## Na$_3$SnGe$_2$P$_3$(111) surface in Cm
r²SCAN results
remark: may be polar
surface energy γ: 0.6 J m⁻²

## ZnGe$_2$I$_6$ in Fdd2
r2SCAN+rVV10 results
B$_0$: 18 GPa

## MgPtGa in F$\bar{4}$3m
r²SCAN results
enthalpy of formation: -0.7 eV atom⁻¹

## BiMgZnVO$_6$ in P2$_1$/m
r²SCAN results
shear modulus: 40 GPa
tensile modulus: 105 GPa

## BaCaAgIO$_6$ in Cm
HSE06 results
calculated band gap: 3.7 eV

## CuBe$_2$GaTe$_4$(101) surface in I$\bar{4}$2m
r2SCAN+rVV10 results
surface energy γ: 0.7 J m⁻²

## half-Heusler LiGaSn in F$\bar{4}$3m
r²SCAN results
mean atomic volume: 22 Å^3/atom

## KCa7InSn6Te7O42 in P3
r2SCAN+rVV10 results
magnetic moment per atom: 0.0 μB per atom

## Ag2CdSn3Se2S6 in R-3m
r2SCAN+rVV10 results
mean atomic volume: 23 Å^3/atom

## NaSbTe$_2$ in R$\bar{3}$m
r2SCAN+rVV10 results
mean atomic volume: 31 Å^3/atom

## cubic Hf3N4 in I-43d
r2SCANh results
calculated E$_g$^dir: 1.96 eV
calculated band gap including spin-orbit coupling: 1.85 eV
density: 13.06 g/cc
signed distance to the hull of all other phases (positive above): 87 meV atom⁻¹
measured: band gap 1.8 eV (cubic Th3P4 type, nearly direct; spectroscopy combined with theory, soft X-ray spectroscopy), band gap 1.8 eV (at an unstated temperature, by x-ray absorption and emission), density 13.06 g/cm³ (cubic (c-Hf3N4))

## Mo$_2$OsAs$_7$ in I4/mmm
r2SCAN+rVV10 results
B$_0$: 165 GPa